Calculated properties

crystal; space group; functional; result
PmTaO4; P21/c; the Hubbard-I limit (on PBEsol, with multiplets scaled to measurement); f-ion valence in the Hubbard-I approximation 3
BiCuOI2; P4/nmm; rev-vdW-DF2; average volume per atom 25.4 A^3/atom
half-Heusler MgPdSb; F-43m; DFT-r2SCAN; "mass density 6.72 g/cm^3; E_coh 3.45 eV atom⁻¹; DOS at E_F 0.404 per eV per atom"
Rb2ZrO3; Cmcm; r2SCAN+rVV10; average volume per atom 19.2 A^3/atom
BiNaTe2; R-3m; r2SCAN, of the electrons alone, at long wavelengths; "birefringence 1.038; RI 3.458"
Br2OOs; Immm; optB86b-vdW; "mass density 7.27 g/cm^3; E_compound − E_competing phases -21 meV/atom; DOS at E_F 0.09 per eV per atom"
GeNaSbTe3; P3m1; r2SCAN+rVV10; calculated bandgap 0.95 eV
thallium chloride; Cmmm; DD-r2SCANH with spin-orbit coupling; smallest vertical gap relative to the band gap E_g, both from DD-r2SCANH 0.38 eV